The (110) surface of CaAgF4 [I41/a] (8.1 Å film) was studied in GGA-PBEsol, where its VBM depth below vacuum equals 7.54 eV.

The (11-20) surface of MgCd2STe2 [P3m1] (8.8 Å film) was studied in DFT-LDA, where its VBM depth below vacuum equals 5.83 eV.

orthorhombic MgHf3Ti2Ni6 [Immm] was studied in r²SCAN, where its atomic volume equals 14.7 Å³/atom.

Experiment gives SrIn2P2 (P63/mmc) a volume of 25.86 Å³/atom (90 K, diffraction). Within r²SCAN, SrIn2P2 [C2/m] is found to have an atomic volume of 26.5 Å³/atom.

A neutral selenium vacancy (next to 1 Al, 1 In and 1 Zn) in rhombohedral Zn3InAlSe6 [R3] (relative to the pure elements, supercell of 33 atoms) was studied in SCAN+rVV10 (remark: doubtful: it includes the strain energy of another functional's geometry), where its formation enthalpy equals 2.68 eV.

In the lab, undoped SiO2 (quartz, P3121) shows a band gap of 9.0 eV (approximate). Within TPSS, vanadium replacing silicon in low quartz (silicon dioxide) (1/9 substitution) (remark: doubtful) is found to have a computed largest energy gap near the Fermi level of 3.011 eV.

A neutral Cu-on-Mg antisite (12-fold site) in Mg2ScCu [P4mm] (32-atom cell, from the pure elements) was studied in HSE (remark: doubtful: it includes the strain energy of another functional's geometry), where its formation enthalpy equals 0.21 eV.

trigonal CaBe2P2(10-11) [P-3m1] (8.7 Å thin film) was studied in r²SCAN, where its E_surf equals 0.52 J m-2.

Sc2CuGe2 [C2/m] was studied in GGA-PBEsol, where its mean density of states in a window of roughly ±0.2 eV centred on EF equals 0.617 states/eV per atom, its Voigt–Reuss–Hill shear modulus equals 65.71 GPa, its Young's modulus E in the Hill approximation equals 163.9 GPa, its VRH Poisson's ratio equals 0.247, its polycrystalline longitudinal elastic wave velocity vl equals 5.784 km/s and its transverse elastic wave velocity in the polycrystal equals 3.353 km/s.

Within optB88-vdW, hexagonal Sc3Pt2Ga3(10-10) [P-62m] (6.1 Å thin film) (remark: doubtful) is found to have a mean density of states in a window of roughly ±0.2 eV centred on EF of 0.747 states/eV per atom.

Within r2SCAN+rVV10, orthorhombic CoVO4(100) [Cmcm] (8.1 Å thin film) is found to have a VBM depth below vacuum of 6.08 eV.

Within HSE, the (010) surface plane of orthorhombic sodium peroxide (NaO) [Immm] (9.7 Å thin film) is found to have an E_surf of 0.50 J m-2.

Within r2SCAN+D3(BJ)-ATM, a neutral selenium vacancy (next to 2 Ag and 2 Sn) in monoclinic Ag2SnSe3 [Cm] (36 atoms per supercell) is found to have a computed HOMO-LUMO gap of 0.098 eV.

Within HSE, the (101) surface of Zr2N2O [I4/mmm] (11.3 Å film) is found to have a computed VBM–CBM gap of 3.10 eV.

Within GGA-PBEsol, monoclinic Cd2Ge2PBi2As [C2] is found to have a ΔHf of 0.10 eV atom⁻¹.

Within PET-OMAD-S (machine-learned potential), orthorhombic SrAg2GaSn [Imm2] is found to have a Voigt–Reuss–Hill shear modulus of 23.55 GPa, a Young's modulus E in the Hill approximation of 62.15 GPa, a VRH Poisson's ratio of 0.320, a polycrystalline longitudinal elastic wave velocity vl of 3.511 km/s, a transverse elastic wave velocity in the polycrystal of 1.808 km/s and a θD from the mean sound velocity of 213.0 K.

Sr2Pt3Sn [R-3m] was studied in r²SCAN, where its mean density of states in a window of roughly ±0.4 eV centred on EF equals 0.427 states/eV per atom.

Within GGA-PBEsol, rhombohedral PdAu2Zn2(0001) [R-3m] (9.5 Å thin film) (remark: doubtful) is found to have an electron work function of 4.64 eV.

hexagonal PdNi5(10-10) [P-62m] (3.8 Å thin film) was studied in GGA-PBEsol, where its net magnetization equals 0.67 μ_B/atom.

Within GGA-PBEsol, a (10-10) film of Y3Rh2Au3 (≈12-Å-thick layer with the outermost Rh substituted by Ru, indices in the ordered crystal's lattice basis) is found to have a mean density of states in a window of roughly ±0.2 eV centred on EF of 0.460 states/eV per atom.

tetragonal Cs2SnBr4I2(100) [I4/mmm] (4.0 Å thin film) was studied in GGA-PBEsol, where its VBM depth below vacuum equals 6.23 eV.

Within HSE, Al2Ga2NPAs2 [C2] is found to have a ΔHf of -0.54 eV atom⁻¹.

Within r²SCAN, silicon replacing antimony in orthorhombic Cs4Au2AsSb [Amm2] (1/4 substitution) is found to have a total spin moment per cell of 1 μB and a maximum local spin moment of 0.217 μB.

Within r2SCAN+D3(BJ), monoclinic HfVSe3Te [Cm] is found to have a net magnetization of 0.22 μ_B/atom.

A neutral Te-on-Ti antisite in ZrTiSe3Te [P3m1] (54-atom cell) was studied in vdW-DF2, where its mean density of states in a window of roughly ±0.4 eV centred on EF equals 0.304 states/eV per atom.

Co2NiPtB4 [Cm] was studied in GGA-PBEsol (remark: doubtful: the cell and its end members may not have kept one structure), where its mixing energy relative to CoNiB2 and CoPtB2 in the C2/m structure equals 12.35 meV atom⁻¹.

Within PET-MAD-S 1.6 (machine-learned potential), hexagonal Ba2Pt3Zn6 [P-62m] is found to have a C44 of 16.04 GPa, a VRH Poisson's ratio of 0.329, a polycrystalline longitudinal elastic wave velocity vl of 3.105 km/s, a transverse elastic wave velocity in the polycrystal of 1.566 km/s and a θD from the mean sound velocity of 189.0 K.

Within r²SCAN, gallium replacing tin (site 1 of 2) in tetragonal Ba4Sn3O10 [I4/mmm] (1/6 substitution) is found to have a total spin moment per cell of 1 μB and a maximum local spin moment of 0.123 μB.

Ru2Co3Ni [P3m1] was studied in HSEsol (remark: doubtful: the cells may be in different spin or electronic states, so their differences needn't come from the stated change), where its mean density of states in a window of roughly ±0.2 eV centred on EF equals 0.429 states/eV per atom and its near-EF spin polarization equals -13.45 %.

Within r²SCAN, tetragonal RuIr2Co(110) [P4/mmm] (5.7 Å thin film) (remark: doubtful) is found to have a net magnetization of 0.47 μ_B/atom.

Within HSE, TaFe4In [F-43m] is found to have a maximum local spin moment of 2.697 μB.

Lead replacing lithium in monoclinic Li4Ca2MgSi2N6 [C2/m] (1/12 substitution) was studied in r2SCAN+rVV10, where its computed HOMO-LUMO gap equals 0.688 eV.